{"formula": "Mn5Co8Al3", "sg": "Pm-3m", "xc": "r²SCAN", "site magnetic moment (max.) [μ_B]": 3.05, "magnetisation μ_0M [T]": 1.28, "unsigned degree of spin polarisation at E_F [%]": 99, "min(E_non-FM) − E_FM [meV per magnetic atom]": 47}
{"formula": "Sr₂PtCrO₆", "sg": "P2₁/c", "xc": "r²SCAN", "calculated direct band gap [eV]": 0.40}
{"formula": "Ba₄ScWReO₁₂", "sg": "R3m", "xc": "r²SCAN", "magnetization M [μB/atom]": 0.00}
{"formula": "NaMn₂CoPH₅", "sg": "I4mm", "xc": "r2SCAN+rVV10", "max. AM spin splitting [eV]": 0.67, "mean altermagnetic band splitting [eV]": 0.278, "energy gain of the most stable altermagnetic configuration over the lowest non-altermagnetic one [meV per magnetic atom]": 14.0}
{"formula": "NbNi₂ZnSb₂", "sg": "I-42d", "xc": "r²SCAN", "ΔH_f [eV/atom]": -0.26}
{"formula": "LiCu₂CoO₄", "sg": "P2/m", "xc": "r2SCAN+U", "mass density [g/cc]": 5.96, "formation energy ΔE_cp relative to the most competing phases [meV atom⁻¹]": 107, "N(E_F) [per eV per atom]": 0.16}
{"formula": "HfZr₂Si₃O₁₂", "sg": "I4₁/amd", "xc": "r²SCAN", "ΔH_f [eV/atom]": -3.43}
{"formula": "Mg₂In₂Te₅", "sg": "P1", "xc": "PBE", "mass density [g/cc]": 4.64, "formation energy ΔE_cp relative to the most competing phases [meV atom⁻¹]": 16, "cohesive energy E_c [eV/atom]": 2.75}
{"formula": "Na₄MnOF₄", "sg": "P4/nmm", "xc": "r²SCAN", "ΔH_f [eV/atom]": -2.71}
{"formula": "As2Te3", "sg": "R3c", "xc": "rev-vdW-DF2", "magnetization M [μB/atom]": 0.00}
{"formula": "GdCdAlTiO6", "sg": "P-1", "xc": "r2SCAN+U", "mass density [g/cc]": 6.83, "formation energy ΔE_cp relative to the most competing phases [meV atom⁻¹]": 7}
{"formula": "h-YFeO₃", "sg": "P6₃/mmc", "xc": "r2SCAN+rVV10", "ΔH_f [eV/atom]": -2.82}
{"formula": "InGaSe₂", "sg": "R3m", "xc": "r2SCAN+rVV10", "magnetization M [μB/atom]": 0.00}
{"formula": "P₈Cl", "sg": "C2/m", "xc": "r2SCAN+rVV10", "shear elastic modulus [GPa]": 19.2, "Young's modulus of elasticity [GPa]": 47.4}
{"formula": "Li2La2Sb3As", "sg": "P4mm", "xc": "r2SCAN+rVV10", "V/N [Å³ per atom]": 25.1}
{"formula": "SrMn₂Sb₂", "sg": "P-3m1", "xc": "PBE", "magnetization M [μB/atom]": 0.00}
{"formula": "La₂Ru₂Be₃", "sg": "P-3m1", "xc": "r2SCAN+rVV10", "mass density [g/cc]": 6.26, "cohesive energy E_c [eV/atom]": 4.76, "N(E_F) [per eV per atom]": 0.524}
{"formula": "Li₄CoO₅", "sg": "P6₃/mmc", "xc": "r2SCAN+U", "magnetization M [μB/atom]": 0.00}
{"formula": "Li3TaTe4", "sg": "P-43m", "xc": "HSE06", "calculated E_gap [eV]": 2.49}
{"formula": "Cr3OsO8", "sg": "Pmmm", "xc": "r²SCAN", "site magnetic moment (max.) [μ_B]": 2.08, "magnetisation μ_0M [T]": 0.73, "unsigned degree of spin polarisation at E_F [%]": 24, "min(E_non-FM) − E_FM [meV per magnetic atom]": 12}
{"formula": "Li₃MgCo₄O₈", "sg": "R-3m", "xc": "r2SCAN+U", "V/N [Å³ per atom]": 8.4}
{"formula": "CrRuF6", "sg": "R-3", "xc": "r2SCAN+U", "calculated direct band gap [eV]": 0.86}
{"formula": "IrMoO₄", "sg": "P-42₁m", "xc": "PBE", "site magnetic moment (max.) [μ_B]": 0.59, "magnetisation μ_0M [T]": 0.00, "min(E_non-FM) − E_FM [meV per magnetic atom]": -10}
{"formula": "Tl₃SbTeSe₂", "sg": "P2₁2₁2₁", "xc": "r2SCAN+rVV10", "compression modulus [GPa]": 23}
{"formula": "SrZrCl6", "sg": "P-31c", "xc": "r²SCAN", "V/N [Å³ per atom]": 32.9}
{"formula": "Y₂MgBe₄S", "sg": "R-3m", "xc": "r²SCAN", "V/N [Å³ per atom]": 16.0}
{"formula": "CuPS₃", "sg": "C222₁", "xc": "r2SCAN, on the structure from r2SCANh, of the electrons alone, at long wavelengths", "r2SCAN refractive index": 2.709, "birefringence Δn (r2SCAN)": 0.371}
{"formula": "TiTa₂Co₄RuB₂", "sg": "P4/mbm", "xc": "r²SCAN", "ΔH_f [eV/atom]": -0.42}
{"formula": "CaPtF₆", "sg": "R-3", "xc": "r²SCAN", "V/N [Å³ per atom]": 14.6, "experiment": "volume 14.64 Å³/atom (diffraction)"}
{"formula": "Ag₂HgSnSe₄", "sg": "I222", "xc": "HSE06", "calculated E_gap [eV]": 1.22}
{"formula": "K2LiGaAs2", "sg": "Pmmn", "xc": "HSE06", "calculated direct band gap [eV]": 0.83}
{"formula": "YSb₃Se₆", "sg": "R3m", "xc": "r2SCAN+D4", "mass density [g/cc]": 5.57, "formation energy ΔE_cp relative to the most competing phases [meV atom⁻¹]": 40}